First-principles data

With PBE+U, we obtain for YBiV2O8 (yttrium bismuth vanadium oxide) (I-4m2, #119) a largest spin moment on one atom of 0.000 μB.
Calculations on Al3PSb2 (Imm2, #44) with PBE0 yield a calculated smallest direct gap of 2.259 eV.
With GGA-PBE, we obtain for Ir3AgCu4Al8 intermetallic (Cm, #8) (+1% biaxial strain in the (100) plane) a volume of 15 Å³ per atom.
Calculations on MgScLuO4 (magnesium scandium lutetium oxide) (I4mm, #107) with HSE06 hybrid DFT yield a calculated smallest direct gap of 4.796 eV.
Calculations on AlBNAs (P-6m2, #187) with DFT-LDA yield a volume of 15 Å³ per atom.
With GGA-PBEsol, we obtain for MgLiP (magnesium lithium phosphide) (P-62m, #189) a calculated smallest direct gap of 0.612 eV.
Calculations on a sheet of NiTe (+1.2% biaxial strain in its plane) with r2SCAN meta-GGA yield a density of states within about 0.2 eV of the Fermi level of 0.821 states/eV per atom and a mean in-plane stress, positive in tension of 0.531 N/m.
Calculations on theta-Ni2Si (P63/mmc) with vdW-DF-cx (remark: doubtful: it includes the strain energy of another functional's geometry) yield an energy of formation of -0.5 eV per atom. In the lab, Ni2Si (anti-PbCl2 type, low-temperature form, Pnma) shows a formation enthalpy of -132 kJ/mol (298 K).
Calculations on CaAl2ZrO6 (P4/mmm) (on the lattice of PbAl2ZrO6) with HSE06@PBE yield a calculated band gap of 3.6 eV.
With revPBE, we obtain for Cu2BiSbS4 (P21/m, #11) (+2.4% uniaxial strain along [010]) a calculated smallest direct gap of 0.640 eV.
With GGA-PBE, we obtain for CoCu5Sn6 intermetallic (P-3m1, #164) (-1% uniaxial strain along [1-100]) a density of states within about 0.4 eV of the Fermi level of 0.454 states/eV per atom, an energy relative to the unstrained cell of 0.489 meV/atom and a uniaxial stress, positive in tension of -0.688 GPa.
Calculations on SnSi2 (tin silicide) (C2/m, #12) with vdW-DF yield a density of states within about 0.4 eV of the Fermi level of 0.122 states/eV per atom.
Calculations on beta-TaNO (P21/c, #14) with GGA-PBE yield a shortest distance from N to its first shell of neighbours of 2.062 Å and a longest distance from N to its first shell of neighbours of 2.179 Å.
With MACE-MPA-0 (machine-learned potential), we obtain for MgSc2C2 (P-6m2) (+1% biaxial strain in the (0001) plane) an energy relative to the unstrained cell of 2.052 meV/atom and a mean in-plane stress, positive in tension of 2.160 GPa.
Calculations on RuRh intermetallic (P2/m, #10) (+2.25% biaxial strain in the (010) plane, other dimensions held) with GGA-PBE yield a mean distance to the nearest neighbour of 2.673 Å, a shortest distance from Rh to its first shell of neighbours of 2.693 Å and a longest distance from Rh to its first shell of neighbours of 2.834 Å.
Calculations on Mn2AlGa2 intermetallic (Cmmm, #65) with GGA-PBEsol yield a net moment of 1.0 μB per atom.
Calculations on Li2GeMoO6 (R-3, #148) with GGA-PBEsol yield an elastic constant C13 of 108.6 GPa, an elastic constant C33 of 292.4 GPa, an elastic constant C44 of 112.8 GPa, a Poisson's ratio (Hill average) of 0.228, a longitudinal speed of sound in a polycrystal of 7.927 km/s and a transverse speed of sound in a polycrystal of 4.707 km/s.
Calculations on Cu2GeTe3 (Imm2) with GGA-PBEsol yield a lattice constant a of 4.272 Å, a lattice constant b of 12.56 Å, a lattice constant c of 5.866 Å, a density of 6.146 g/cm³, a mean distance to the nearest neighbour of 2.546 Å and a shortest distance from Ge to its first shell of neighbours of 2.619 Å. Experiment gives it a = 4.212 Å (X-ray powder diffraction, on the paper's own axes). Experiment gives Cu2GeTe3 (phase not stated) a density of 5.92 g/cm³.
Calculations on CsMn2P2 (cesium manganese phosphide) (I4/mmm, #139) with GGA-PBEsol (remark: doubtful: the run may have ended in a false, metastable or unconverged electronic or spin state) yield a lattice constant a of 3.749 Å, a lattice constant c of 14.48 Å, a density of 4.972 g/cm³ and a mean distance to the nearest neighbour of 2.510 Å. Experimentally, it has a = 4.095, c = 14.204 Å (298 K, X-ray powder diffraction).
Calculations on ordered AlP0.5As0.25Sb0.25 (Pmm2, #25) with GGA-PBE yield a lowest optical phonon at the zone centre (negative if imaginary) of 73.36 cm⁻¹.
With DFT-LDA, we obtain for IrPt3Si4 (iridium platinum silicide) (Pm, #6) a volume of 15 Å³ per atom.
With MACE-MPA-0 (machine-learned potential), we obtain for Mg3STe2 (I-4m2, #119) a volume of 30 Å³ per atom.
With GFN1-xTB (tight binding), we obtain for Ge7C (P3m1, #156) a lowest optical phonon at the zone centre (negative if imaginary) of 34.62 cm⁻¹.
Calculations on ordered Ga0.5Al1.5O3 (R-3, #148) with GGA-PBE yield a volume of 9 Å³ per atom.
With PBE+U, we obtain for LiCoPtO4 (lithium cobalt platinum oxide) (Imma, #74) a net moment of 0.0 μB per atom.
Calculations on wurtzite zinc selenide (P63mc, #186) (+1.6% uniaxial strain along [0001], other dimensions held) with GGA-PBE yield a mean distance to the nearest neighbour of 2.493 Å, a shortest distance from Zn to its first shell of neighbours of 2.493 Å and a longest distance from Zn to its first shell of neighbours of 2.515 Å.
With HSE06 hybrid DFT, we obtain for a 2D slab of ordered W0.5Mo0.5Se2 an ionization potential of 5.6 eV.
With GGA-PBEsol, we obtain for Hf2NiCu intermetallic (Amm2, #38) a lattice constant a of 4.066 Å, a lattice constant b of 3.225 Å, a lattice constant c of 9.814 Å, a density of 12.37 g/cm³, a mean distance to the nearest neighbour of 2.612 Å and a shortest distance from Cu to its first shell of neighbours of 2.551 Å.
Calculations on TaMo3S8 (tantalum molybdenum sulfide) (Pmm2, #25) (-0.8% uniaxial strain along [001]) with GFN1-xTB (tight binding) (remark: doubtful: it relaxed to a cell whose proportions differ from the given one's by over 8%) yield a volume of 17 Å³ per atom.
Calculations on InGaS3 (indium gallium sulfide) (R-3, #148) (-0.75% uniaxial strain along [0001]) with r²SCAN+D3(BJ) yield an energy relative to the unstrained cell of 0.421 meV/atom and a uniaxial stress, positive in tension of -0.900 GPa.
With PBE+D3(BJ), we obtain for NaGa4 intermetallic (I4/mmm, #139) (-2.4% biaxial strain in the (001) plane) a density of states within about 0.2 eV of the Fermi level of 0.192 states/eV per atom, an energy relative to the unstrained cell of 8.087 meV/atom and a mean in-plane stress, positive in tension of -2.735 GPa.
With MS2, we obtain for Ta2Ag (I4/mcm) (remark: doubtful: it includes the strain energy of another functional's geometry) an energy of formation of 0.5 eV per atom.